KCuSe (No. 194) was studied in HSE, where its theoretical E_gap equals 1.32 eV.
Within GGA-PBEsol, RbLiZrF6 (No. 149) (remark: doubtful) is found to have a harmonic mean of the directional hole effective masses of 5.879 m0.
Within MS2, VW3 (No. 123) is found to have a cell volume per atom of 14.9 Å³/atom.
Sc2B2AlN5 (No. 160) was studied in EV93, where its average electron effective mass equals 0.46 m0.
Within mBJ, Ba2GaNbO6 (No. 225) is found to have a theoretical E_gap of 4.03 eV.
Within SevenNet-l3i5 (machine-learned potential), TaNbSi (No. 69) is found to have a modulus of rigidity (Hill average) of 77.69 GPa, a Young's modulus (Voigt–Reuss–Hill average) of 206.6 GPa, a Poisson's ratio νH in the Hill approximation of 0.330, a longitudinal wave velocity of the polycrystalline aggregate of 5.478 km s⁻¹, a polycrystalline shear wave velocity of 2.761 km s⁻¹ and a Debye temperature (elastic) of 362.8 K.
Within mTASK, HfSnS4 (No. 156) (uniaxially strained by +4.5% along [1-100]) is found to have a theoretical E_gap of 2.11 eV.
Rb2AsCl5 (No. 107) was studied in PET-MAD-S 1.6 (machine-learned potential), where its modulus of rigidity (Hill average) equals 9.37 GPa, its Young's modulus (Voigt–Reuss–Hill average) equals 23.11 GPa, its c11 equals 26.65 GPa, its c12 equals 10.41 GPa, its c13 equals 8.61 GPa and its c33 equals 22.16 GPa.
Within r²SCAN, Au2Ga2Te3Se (C2) (-3.6% biaxial strain in the (001) plane) is found to have a cell volume per atom of 27.7 Å³/atom.
Within HSE, YP5 (P21/m) is found to have a smallest first-neighbour distance of yttrium of 2.933 Å and a d_max from Y to its first coordination shell of 3.032 Å.
In the lab, unstrained Hg0.5Cd0.5C2N2S2 (I-4) shows a band gap of 3.27 eV. ordered Hg0.5Cd0.5C2N2S2 (No. 82) (uniaxially strained by -3% along [100]) was studied in TASK, where its theoretical E_gap equals 3.30 eV.
Within GGA-PBEsol, In2CO (No. 122) is found to have an E_form of -0.16 eV atom⁻¹.
Within optB88-vdW, TaAg2Al3 (No. 99) is found to have a theoretical E_gap of 0.00 eV.
La2Zr2O5Te2 (No. 139) (pressurized to 6 GPa) was studied in r²SCAN, where its lowest zone-center optical phonon frequency (negative if imaginary) equals 47.92 cm⁻¹.
ordered Mg0.5Cd0.5Te (No. 8) was studied in r²SCAN, where its average distance between Te and its 4 nearest neighbours equals 2.820 Å.
3R-WS2 (No. 160) (+3.6% strain along [11-20], no Poisson relaxation) was studied in r2SCAN+D3(BJ), where its E(ε) − E(0) equals 16.91 meV per atom and its uniaxial stress (tension positive) equals 8.139 GPa.
CsKPt3Se4 (No. 42) was studied in GGA-PBEsol (remark: doubtful), where its static dielectric constant ε0 equals 12.2.
Within GGA-PBEsol, BeCu2Br3Cl (No. 8) is found to have a cell volume per atom of 22.0 Å³/atom.
Within GGA-PBEsol, TiTaCo2Si2 (Amm2) (-2.4% biaxial strain in the (010) plane) is found to have a lowest zone-center optical phonon frequency (negative if imaginary) of 104.4 cm⁻¹.
ordered Sn0.25Si0.75 (No. 160) ((0001) in-plane biaxial strain of +1.6%) was studied in r²SCAN, where its theoretical Eg^dir equals 0.475 eV.
Zr2CO (No. 166) was studied in r²SCAN, where its phonon-induced electrical resistivity parallel to the basal plane at 300 K equals 12.98 micro-ohm cm, its c-axis resistivity due to electron-phonon scattering at 300 K equals 43.86 micro-ohm cm, its electron-phonon coupling strength λ equals 0.474 and its conduction-electron mean free path at 300 K equals 7.561 nm.
Cs2Na2CdP2 (R-3m) was studied in GGA-PBEsol, where its average electron effective mass equals 0.28 m0.
PtSeS (No. 10) was studied in BEEF-vdW (remark: doubtful: it relaxed to a cell whose proportions differ from the given one's by over 8%), where its excess enthalpy over a mechanical mixture of R-3m PtS2 and R-3m PtSe2 equals 3.762 meV per atom.
Within HSE, TaPt5 (No. 12) is found to have a N(E) within ~0.2 eV of EF of 0.429 states/eV per atom.
Within HSE, MgHfZnGa (No. 47) is found to have a theoretical E_gap of 0.00 eV.
Within HSE, Ag2AcScSe4 (No. 10) is found to have a theoretical E_gap of 1.90 eV.
As measured, Nb3Rh (Pm-3n) has a = 5.115 Å (A15). Within r²SCAN, Nb3Rh (No. 223) is found to have a unit-cell edge length a of 5.145 Å, a mass density of 9.304 g/cc, a mean nearest-neighbour (NN) spacing of 2.649 Å and a d_min(Rh–any atom) of 2.876 Å.
Co3Al2Ge2 (Immm) (-1% biaxial strain in the (100) plane) was studied in CHGNet 0.3.0 (machine-learned potential), where its cell volume per atom equals 12.9 Å³/atom.
Within HSE, ordered LiTlS0.5Te1.5 (No. 5) ((001) in-plane biaxial strain of -1%) is found to have a unit-cell edge length a of 13.72 Å, a unit cell dimension b of 6.325 Å, a lattice parameter c of 6.293 Å, a mass density of 5.639 g/cc, a mean nearest-neighbour (NN) spacing of 2.582 Å and a smallest first-neighbour distance of thallium of 2.586 Å.
In the lab, unstrained Sc2Ge2O7 (C2/m) shows a refractive index of 1.847. Within r2SCAN+D3(BJ)-ATM, thortveitite-type Sc2Ge2O7 ((100) in-plane biaxial strain of +1.5%) is found to have a one-third of the trace of the high-frequency dielectric tensor of 3.576 and an orientationally averaged refractive index in the long-wavelength limit of 1.891.
Within HSE, Nb8Cu (No. 139) is found to have a cell volume per atom of 17.3 Å³/atom.
Within HSE, Sr2NiP (No. 38) is found to have a theoretical E_gap of 0.00 eV.